DFT results

When half-Heusler BiRhHf is calculated with LDA, the elastic tensor component C$_{44}$ is 58.10 GPa, the Voigt-Reuss-Hill Poisson ratio ν$_{VRH}$ is 0.329, the v$_{L}$ (polycrystal) is 4.172 km s⁻¹, the polycrystalline shear wave velocity is 2.109 km s⁻¹ and the θ$_{D}$ from elastic constants is 256.1 K. We ran GGA-PBEsol on Pd$_{2}$PtHf [I4/mmm, tetragonal] and found that its θ$_{D}$ from elastic constants is 320.4 K. When Pb$_{3}$Sn$_{2}$Si$_{3}$ [Cmm2, orthorhombic] is calculated with SG4, the DOS within ~0.2 eV of E$_{F}$ is 0.189 states/eV per atom. We ran GGA-PBEsol on Ni$_{3}$IrTi$_{2}$ [R$\bar{3}$m, rhombohedral] and found that its heat of formation is -0.5 eV atom⁻¹. When AlInBeSe$_{4}$ [I$\bar{4}$, tetragonal] is calculated with MACE-MPA-0 (machine-learned potential), the elastic tensor component C$_{44}$ is 32.63 GPa, the Voigt-Reuss-Hill Poisson ratio ν$_{VRH}$ is 0.270, the v$_{L}$ (polycrystal) is 4.041 km s⁻¹, the polycrystalline shear wave velocity is 2.270 km s⁻¹ and the θ$_{D}$ from elastic constants is 257.2 K. We ran DD-RSH-CAM+SOC on MgHg$_{2}$BeTe$_{4}$ [I$\bar{4}$, tetragonal] and found that its theoretical bandgap is 1.5 eV. We ran TASK on V$_{2}$Ca$_{2}$O$_{7}$ [C2/m, monoclinic] (remark: doubtful) and found that its m$_{e}$* is 2.65 m0. When ordered KTa$_{0.5}$Nb$_{0.5}$O$_{3}$ [Imm2, orthorhombic] (-1% biaxial strain parallel to (010)) is calculated with GGA-PBEsol (remark: doubtful: two programs disagree under PBEsol), the mean in-plane stress σ$_{∥}$ (positive = tensile) is -3.187 GPa. When ordered HgSn$_{0.5}$Ge$_{0.5}$P$_{2}$ [I$\bar{4}$, tetragonal] is calculated with MACE-MPA-0 (machine-learned potential), the average volume per atom is 24 Å3/atom. We ran PBEsol+D3(BJ) on A-La$_{2}$O$_{3}$ (+3% uniaxial strain parallel to [11$\bar{2}$0]) and found that its lowest zone-center optical phonon frequency (negative if imaginary) is 108.5 1/cm, its ⟨ε$_{∞}$⟩ is 4.925 and its long-wavelength index of refraction (isotropic average) is 2.219. Experiment gives unstrained La2O3 (P-3m1) an electronic permittivity of 4 (refractive index squared) and a refractive index of 2.03 (at 589 nm). When CsCl-type AlRu (-4.5% uniaxial deformation along [111], cell otherwise fixed) is calculated with HSE (remark: without LO-TO splitting), the maximum zone-center phonon frequency (no LO-TO splitting) is 395 1/cm. When TlGeI3 [R-3] (same cell size and shape as TlSnI3) is calculated with PET-OMat-S (machine-learned potential) (remark: without LO-TO splitting), the maximum zone-center phonon frequency (no LO-TO splitting) is 159 1/cm. We ran HSE06+BSE on TiO$_{2}$(B) [C2/m, monoclinic] (+1% uniaxial strain parallel to [001]) and found that its electron–hole binding energy of the lowest direct excitonic state is 0.530 eV, its optical gap (lowest bright exciton) is 4.032 eV and its RI at 589 nm (incl. excitons) is 2.452. In experiments on unstrained TiO2 (anatase, I41/amd), the refractive index is 2.55 (visible). In experiments on unstrained TiO2 (rutile, P42/mnm), the exciton binding energy is 6 meV. When GaAl$_{2}$Cu$_{3}$S$_{6}$ [C2/m, monoclinic] is calculated with GGA-PBEsol, the ⟨ε$_{∞}$⟩ is 7.704 and the long-wavelength index of refraction (isotropic average) is 2.776. We ran HSE on TiSeTe [P3m1] and found that its theoretical bandgap is 0.0 eV. We ran r²SCAN on ZnPdLaCa [F$\bar{4}$3m, cubic] and found that its calculated density is 6.019 g/cm³, its mean distance to the closest neighbouring atom is 3.156 Å, its a is 7.288 Å and its mean Zn-site bond distance (CN = 8) is 3.156 Å. When CsRb3I8 [Cm] is calculated with DD-RSH-CAM+SOC, the theoretical lowest direct bandgap is 1.982 eV. We ran LDA on Hf$_{3}$Se$_{2}$ [I4/mmm, tetragonal] and found that its heat of formation is -1.0 eV atom⁻¹. When Cs3As2Cl9 [P-3m1] is calculated with SCAN, the theoretical lowest direct bandgap is 2.880 eV. When ordered Mo$_{0.75}$W$_{0.25}$ [Pm$\bar{3}$n, cubic] is calculated with GGA-PBEsol, the intrinsic resistivity at 300 K is 19 micro-ohm cm. When Ba3ZnO4 [R-3c] is calculated with MACE-MPA-0 (machine-learned potential), the elastic tensor component C$_{44}$ is 31.30 GPa, the Voigt-Reuss-Hill Poisson ratio ν$_{VRH}$ is 0.298, the v$_{L}$ (polycrystal) is 4.371 km s⁻¹, the polycrystalline shear wave velocity is 2.344 km s⁻¹ and the θ$_{D}$ from elastic constants is 289.9 K. When Al$_{2}$BP$_{2}$As [I$\bar{4}$m2, tetragonal] is calculated with GGA-PBEsol, the elastic tensor component C$_{13}$ is 68.38 GPa, the elastic tensor component C$_{33}$ is 184.4 GPa, the elastic tensor component C$_{44}$ is 60.09 GPa, the Voigt-Reuss-Hill Poisson ratio ν$_{VRH}$ is 0.269, the Vickers hardness (empirical model) is 8.051 GPa and the v$_{L}$ (polycrystal) is 7.366 km s⁻¹. When Mn$_{2}$VNb [Fm$\bar{3}$m, cubic] (in the unit cell of NbVMo$_{2}$) is calculated with vdW-DF-C09 (remark: doubtful), the DOS within ~0.2 eV of E$_{F}$ is 0.830 states/eV per atom, the Fermi velocity averaged over the Fermi surface is 2.779 10⁵ m/s, the spin polarisation in the vicinity of the Fermi level is 22.94 % and the highest spin moment of any atom is 1.322 μ_B. When SnNiHf [P6$_{3}$/mmc, hexagonal] is calculated with PET-OMat-S (machine-learned potential), the average volume per atom is 18 Å3/atom. Measurements on SnNiHf (F-43m) find a volume of 18.76 Å³/atom (diffraction). We ran r²SCAN on ordered In$_{0.75}$Al$_{0.25}$As [Amm2, orthorhombic] and found that its lowest zone-center optical phonon frequency (negative if imaginary) is 45.43 1/cm, its isotropic average of the lattice thermal conductivity tensor at 300 K is 16.55 W/(m·K) and its orientation-averaged phonon thermal conductivity at 300 K for isotopically pure material is 16.57 W/(m·K). When AgBS$_{2}$ [I$\bar{4}$2d, tetragonal] is calculated with M06-HF, the theoretical lowest direct bandgap is 7.861 eV. When Cu$_{3}$YLa$_{2}$O$_{6}$ [C2/m, monoclinic] is calculated with optB86b-vdW (remark: doubtful), the harmonic mean of the directional hole effective masses is 1.960 m0. We ran MS-PBEl on ZnAg$_{3}$La$_{4}$ [P4/mmm, tetragonal] (at p = 8 GPa) and found that its theoretical bandgap is 0.0 eV. We ran PBEsol+SOC on AuLiZr$_{2}$ [P4/mmm, tetragonal] (in the unit cell of Zr$_{2}$PdAu) and found that its DOS within ~0.2 eV of E$_{F}$ is 0.974 states/eV per atom and its Fermi velocity averaged over the Fermi surface is 3.736 10⁵ m/s. We ran SevenNet-0 (machine-learned potential) on Sn2Ge4SiC [Fmm2] (+2.4% uniaxial strain along [001]) (remark: doubtful: it relaxed to a cell whose proportions differ from the given one's by over 8%) and found that its ΔE vs. the undeformed cell is 1.583 meV/atom and its applied uniaxial stress (σ > 0 for tension) is 0.929 GPa. When Tl$_{2}$AgNaS$_{2}$Se$_{2}$ [C2, monoclinic] is calculated with HSE, the average volume per atom is 29 Å3/atom. When Ti2IrCu5 [C222] is calculated with WC, the DOS within ~0.2 eV of E$_{F}$ is 0.574 states/eV per atom.